Computed values

[r2SCAN] hafnium niobium carbide HfNb3C4 (Cmmm, orthorhombic): permittivity at 633 nm (ε1) = -0.80, permittivity at 633 nm (ε2) = 9.4
[r2SCAN] barium gold sulfide Ba8Au2S (C2/m, monoclinic): site moments (Au) = -0.04 μB, site moments (S) = 0.03 μB
[r2SCAN] strontium copper scandium selenide SrCuScSe3 (Cmcm, orthorhombic): energy above hull = 0.0 meV/atom, cohesive energy = 4.58 eV/atom, density = 5.27 g/cm³
[r²SCAN+SOC] NiPt5 (Cmmm): magnetic anisotropy constant = 1.93 MJ/m³, magnetic anisotropy energy = 1.1 meV per magnetic atom
[r2SCAN] bismuth copper oxide Bi2CuO4 (I4/mmm, tetragonal): volume = 14 Å³/atom [observed: Bi2CuO4 (P4/ncc): volume = 14.90 Å³/atom (diffraction)]
[r2SCAN] Ca3Zn4 intermetallic (Cmcm, orthorhombic): permittivity at 633 nm (ε1) = -11, permittivity at 633 nm (ε2) = 12
[r2SCAN] Sc5ZrAu4 intermetallic (P4/mmm, tetragonal): formation energy = -0.7 eV/atom
[r²SCAN+U] cesium potassium nickel fluoride Cs2KNiF6 (I4/mmm, tetragonal) (remark: elastically unstable): elastic constant (C11) = 68.3 GPa, elastic constant (C12) = 32.9 GPa, elastic constant (C13) = 21.8 GPa, elastic constant (C33) = 77.1 GPa, elastic constant (C44) = 16.4 GPa, elastic constant (C66) = -38.1 GPa
[r2SCAN] YPd3Al2 (P6/mmm): nearest neighbours (Pd–Al) = 2.53 Å, nearest neighbours (Y–Al) = 3.20 Å
[r²SCAN+U] SrMo2O2(P2O7)2 (P2_1/c, monoclinic): electrons per atom (filled shells, Mo 4d) = 3.5, band centre from the valence band top (filled shells, Mo 4d) = -4.48 eV, electrons per atom (filled shells, P 3p) = 1.1, band centre from the valence band top (filled shells, P 3p) = -6.07 eV, electrons per atom (filled shells, O 2p) = 5.0, band centre from the valence band top (filled shells, O 2p) = -3.70 eV
[r2SCAN] Ba5Ta2O9Cl2 (P6_3/mmc, hexagonal): gap slope with pressure = 1.7 meV/GPa, computed gap slope with log volume = -0.10 eV, computed least direct gap slope with log volume = -0.10 eV, hydrostatic bulk modulus = 55.3 GPa
[r²SCAN+U+rVV10] silver chromium fluoride AgCrF6 (P-1, triclinic): other spins edge below the valence band top = 0.41 eV, other spins edge above the conduction band bottom = 1.80 eV